Q: What does HSE06 give for a (001) film of MoIr2 (about 11 Å thick ({0001} on the underlying hexagonal axes), with Ni for the outermost Ir)?
A: The density of states within about 0.2 eV of the Fermi level is 0.636 states/eV per atom.

Task: estimate the HSE06 result for a (101̄0) slab of rhombohedral NaN₃ (8.4-Å-thick slab).
Answer: electron affinity 2.03 eV

Task: estimate the HSE06 result for a neutral O vacancy (site 5 of 5) in Ca2VMnO7 (Cm) (33-atom cell).
Answer: mean outward shift of the defect site's first shell of neighbours 0.166 Å and largest shift of a host atom 0.762 Å

Q: What does r2SCAN+D3(BJ)-ATM give for a two-dimensional structure of LiInI₄O₁₂ (P1̄, No. 2) (2L)?
A: The calculated smallest direct gap is 3.798 eV.
Experimentally, bulk LiInI4O12 (P-1) has a band gap of 4.27 eV (optical diffuse reflectance).

Q: What does HSE06 give for a V_Rh⁰ center (4-fold site) in Sr₂Rh₃AgSb₄ (P4̄m2, No. 115) (supercell size: 30 atoms, reference: pure elements) (remark: doubtful: it includes the strain energy of another functional's geometry)?
A: The formation energy is 0.60 eV.

Q: What does AM05 give for Li substituting for V in tetragonal zircon BiVO4 (I41/amd) (1 in 6)?
A: The calculated widest gap near the Fermi level is 1.026 eV and the calculated gap between filled and empty levels is 1.026 eV.

Task: estimate the r2SCAN result for a Hf_Lu center in BaLu₂O₄ (Fd3̄m, No. 227) (12.5% Hf substitution).
Answer: calculated widest gap near the Fermi level 3.347 eV and calculated gap between filled and empty levels 0.000 eV

Task: estimate the MS1 result for a V_Ge⁰ center in Na₂CdGeO₄ (I4̄, No. 82) (periodic cell with 40 atoms).
Answer: net spin moment of the cell 4 μB and largest spin moment on one atom 0.829 μB